compound; space group; case; functional; remark; result; experiment
Al3Sn; I4/mmm, #139; (100) surface plane, 8.5 Å thick film; DFT-PBE; -; work function 4.0 eV; -
GaAlSb2; R3m, #160; (11-20) surface plane, 8.8 Å thick film; DFT-PBE; -; γ_surf 0.5 J/m2; -
LiBeAs; P4/nmm, #129; (001) surface plane, 6.1 Å thick film; DFT (LDA); -; conduction band minimum below the vacuum level 2.3 eV; -
Ta2PdS6; C2/m, #12; neutral palladium antisite on the sulfur site (site 3 of 3), 27-atom cell, chemical potentials of the pure elements; r2SCAN+rVV10; doubtful: it includes the strain energy of another functional's geometry; formation energy 1.9 eV; -
Ge2SeTe; Pmc21; sheet, 1 layer; HSE06@PBE; -; computed bandgap 1.2 eV; -
HfZr3N4; C2/m, #12; neutral hafnium-site vacancy, 32-atom cell, chemical potentials of the pure elements; DFT-PBE; doubtful: it includes the strain energy of another functional's geometry; formation energy 2.4 eV; -
tolbachite (CuCl2); C2/m; -; r2SCAN+D3(BJ); -; computed bandgap 0.7 eV; -
Ti2NbCo4Al5; Pm; -; DFT-PBEsol; -; "mean interatomic distance between titanium and its 12 nearest neighbouring atoms 2.669 Å; mean interatomic distance between niobium and its 12 nearest neighbouring atoms 2.682 Å"; -
CdZnS2; P3m1, #156; -; DFT-PBEsol; -; "unit-cell edge length a 3.938 Å; lattice parameter c 13.06 Å"; -
Ge2CO2; I-4m2; -; PBE+D3(BJ); -; "unit-cell edge length a 3.139 Å; lattice parameter c 12.44 Å"; -
Al3N2As; Imm2, #44; (100) surface plane, 4.9 Å thick film; r2SCAN+SOC; doubtful: it includes the strain energy of another functional's geometry; γ_surf 1.3 J/m2; -
InGaPAs; R3m, #160; -; revPBE; -; computed bandgap 0.3 eV; -
C11b NbSi2; I4/mmm; -; PET-OMat-S (machine-learned potential); -; V/N 15 Å^3/atom; NbSi2 (P6222): volume 14.60 Å³/atom (diffraction)
HfSnO4; Cmmm, #65; oxygen-site nitrogen (next to 2 Hf and 1 Sn), doped with 6.25% nitrogen and biaxially strained by -0.8% in the (010) plane (tetragonal {110}); HSE06@PBE; -; "computed occupied-unoccupied gap 2.646 eV; cell spin magnetic moment 1 Bohr magnetons; highest spin moment of any atom 0.270 Bohr magnetons"; -
Al2PSb; R3m, #160; (11-20) surface plane, 8.3 Å thick film; DFT-PBEsol; -; computed Eg^dir 1.234 eV; -
MoSeTe; P3m1, #156; -; PET-OMAD-S (machine-learned potential); doubtful: it includes the strain energy of another functional's geometry; enthalpy of formation -0.5 eV atom⁻¹; -